Calculated properties

1. Sc5Ga3N8 (C222): DSH theoretical band gap 2.39 eV
2. TaAg3Al2 (P63/mmc), fixed TaCu3Al2 cell: PBEsol theoretical band gap 0.00 eV
3. SbOCl (antimony(III) oxychloride) (P4/nmm), fixed GdOCl cell: PBEsol+SOC theoretical band gap 1.49 eV
4. C6F4I2 (P21/c), P = 2 GPa: r2SCAN+D3(BJ) theoretical band gap 3.25 eV
5. Ti4Ni2Si3Ge (Amm2), fixed Ti4Pd2Si3Ge cell: HSE06 theoretical band gap 0.00 eV
6. K3AuS2 (R32): LDA theoretical band gap 1.36 eV
7. BaGe3O4 (P-62c), +0.8% biaxial strain in the (10-10) plane: GW (G0W0@HSE06) theoretical band gap 3.75 eV
8. BaCu2GaS4 (I-42m): vdW-DF3-opt1 theoretical band gap 0.00 eV
9. Y2RuZnC (P4/mmm), -2% (100) biaxial strain: PBEsol theoretical band gap 0.00 eV
10. YB6 (yttrium hexaboride) (Pm-3m), -1% (110) biaxial strain: HSE06 theoretical band gap 0.00 eV
11. ZnTaNi2 (P4/mmm): HSEsol theoretical band gap 0.00 eV
12. Sr3TiSiO7 (I4mm): HSEsol theoretical band gap 3.24 eV
13. PdPtSe2O6 (P-1): B1WC theoretical band gap 2.44 eV
14. 4H-Ge (P63/mmc): SCAN (remark: doubtful: the gap is so narrow that the bands may be crossed or inverted) theoretical band gap 0.06 eV
15. C8H8N4O2 (P21/c), P = 0.5 GPa: r2SCAN+D3(BJ)-ATM theoretical band gap 4.60 eV
16. ThFe2Si2 (I4/mmm), -1.2% uniaxial strain parallel to [100]: r2SCAN theoretical band gap 0.00 eV
17. Ta2CuCo3Ni2 (Cmmm): HSE06 theoretical band gap 0.00 eV
18. SiSn (P-3m1), -2% uniaxial strain along [11-20]: GW (G0W0@r2SCAN) (remark: doubtful) theoretical band gap 0.59 eV
19. V2Al (I4/mmm): HSEsol theoretical band gap 0.00 eV
20. PtPdNi6Si4 (Pm): HSE06 theoretical band gap 0.00 eV
21. cubic magnesium manganite: PBEsol theoretical band gap 0.00 eV
22. CeSi2 (I41/amd), on the lattice of PuSi2: HISS theoretical band gap 0.00 eV; vs experimental value: unstrained CeSi2 (I41/amd): band gap 0 eV (a metal, no gap)
23. InGaPSb (Pmmm), on the lattice of InGaAsSb: HSE06 theoretical band gap 0.00 eV
24. HgCd3SeTe3 (Cm): HLE17 theoretical band gap 0.75 eV
25. Cu2ZnSiS4 (copper zinc silicon sulfide) (Pmn21), +4.5% [010] uniaxial strain, lateral dimensions fixed: LDA theoretical band gap 1.45 eV; vs experimental value: unstrained Cu2ZnSiS4 (wurtz-stannite, Pmn21): band gap 2.97 eV (300 K, indirect)
26. CrB-type manganese monoboride, +1.6% biaxial strain parallel to (010), zero out-of-plane strain: PBEsol+DMFT theoretical band gap 0.00 eV; vs experimental value: unstrained MnB (Pnma): band gap 0 eV (a metal, no gap)
27. Sr2RuAuZn6 (C2/m): HSE06 (remark: doubtful) theoretical band gap 0.00 eV
28. HfZr2TiN2 (Pm): HSEsol theoretical band gap 0.00 eV
29. LiSr2AuO4 (P4/mmm): r2SCAN theoretical band gap 1.67 eV
30. WAu3 (Pmmn), +1.5% [010] uniaxial strain, lateral dimensions fixed: HSE06 theoretical band gap 0.00 eV
31. Sr2Ca2Ga3GeN4 (Pm): r2SCAN theoretical band gap 0.00 eV
32. orthorhombic chromium monoboride, under +1.5% shear between [001] and [100]: HSE06 theoretical band gap 0.00 eV; vs experimental value: unstrained CrB (orthorhombic, Bf type, Cmcm): band gap 0 eV (metallic, no gap)